Calculated properties

formula	symmetry	theory	remark	computed band gap [eV]	experiment
trigonal Be$_{2}$BAsSeS	P3m1, trigonal	DD-RSH-CAM with spin-orbit coupling	-	2.75	-
trigonal MgCd$_{2}$P$_{2}$	P$\bar{3}$m1, trigonal	HSE06 hybrid DFT	-	0.95	-
tetragonal LiUN$_{2}$	I4$_{1}$/amd, tetragonal	HSE06 hybrid DFT	-	2.20	-
rhombohedral Ga$_{2}$MoN$_{4}$	R$\bar{3}$, rhombohedral	DD-r2SCANH with spin-orbit coupling	-	3.30	-
orthorhombic Ba$_{6}$PtTi$_{2}$O$_{11}$	Immm, orthorhombic	HSE06 hybrid DFT	-	2.94	-
cinnabar-type mercuric selenide	-	HSE06 hybrid DFT	-	1.42	HgSe (F-43m): band gap 0.0 eV (zero-gap material)
hexagonal CsMgH$_{3}$	P6$_{3}$/mmc, hexagonal	HSE06 hybrid DFT	-	4.17	-
orthorhombic TiSiO$_{4}$ (titanium orthosilicate)	Cmc2$_{1}$, orthorhombic	HSE06 hybrid DFT	-	3.61	-
monoclinic Be$_{2}$Sn$_{2}$AsP$_{3}$	C2, monoclinic	HSE06 hybrid DFT	-	1.48	-
K4ZnO3	Cc	DD-r2SCANH with spin-orbit coupling	-	4.59	-
orthorhombic Ir$_{2}$Pt	Pnma, orthorhombic	HSE06 hybrid DFT	-	0.00	-
Rb2Tl2HgMn5Te8	P21212	r2SCAN+rVV10	-	1.36	-
tetragonal Zn$_{4}$Ge$_{3}$Se$_{10}$	I$\bar{4}$2d, tetragonal	HSE06 hybrid DFT	-	1.72	-
triclinic KTlRe$_{2}$O$_{8}$	P$\bar{1}$, triclinic	HSE06 hybrid DFT	-	4.21	-
monoclinic LiCu$_{3}$Ge$_{2}$O$_{6}$	C2/m, monoclinic	HSE06 hybrid DFT	-	2.51	-
monoclinic NaAgIn$_{2}$Se$_{4}$	P2/m, monoclinic	HSE06 hybrid DFT	-	0.53	-
Ag2 Ge1 S4 Zn1	I-42m	DD-r2SCANH with spin-orbit coupling	-	1.96	band gap 2.5 eV (tetragonal)
BaSr2GaO4F	I4/mcm	HSE06 hybrid DFT	-	5.73	-
orthorhombic MgZn$_{2}$S$_{3}$	Imm2, orthorhombic	r2SCAN+rVV10	-	3.09	-
orthorhombic HfO$_{2}$ (hafnium dioxide)	Pmn2$_{1}$, orthorhombic	G0W0 with spin-orbit coupling	-	5.83	HfO2 (monoclinic, P21/c): band gap 5.8 eV
rhombohedral ordered Sn$_{0.5}$Ge$_{0.5}$Te	R3m, rhombohedral	HSE06 hybrid DFT	-	0.66	-
tetragonal LiZr$_{2}$RhIrCuSn$_{2}$	P$\bar{4}$m2, tetragonal	HSE06 hybrid DFT	-	0.30	-
rhombohedral Zn(NO$_{3}$)$_{2}$ (zinc(II) nitrate)	R$\bar{3}$, rhombohedral	HSE06+D3	-	4.43	-
hafnon (hafnium orthosilicate)	-	HSE06 hybrid DFT	-	7.27	HfSiO4 (amorphous): band gap 6.0 eV
orthorhombic strontium plumbate	-	HSE06 hybrid DFT	-	1.37	band gap 1.76 eV (optical)
tetragonal Fe$_{2}$GeS$_{4}$ (iron germanium sulfide)	I$\bar{4}$, tetragonal	r2SCANh	-	1.74	Fe2GeS4 (Pnma): band gap 1.36 eV (direct)
Mg3BN	P-3m1	DFT (PBEsol)	-	0.00	-
hexagonal Os$_{5}$PtB$_{4}$	P$\bar{6}$m2, hexagonal	HSE06 hybrid DFT	-	0.00	-
MgGa6Al5Nb3O24	Cm	r2SCANh	-	2.05	-
triclinic NaW$_{2}$SbO$_{8}$	P1, triclinic	HSE06 hybrid DFT	-	3.86	-
orthorhombic NdWN$_{3}$	Pna2$_{1}$, orthorhombic	r2SCANh	4f levels left out	1.88	-
Cs2Co2PtTe6	P21/c	DFT (PBEsol)	without spin-orbit coupling	0.11	-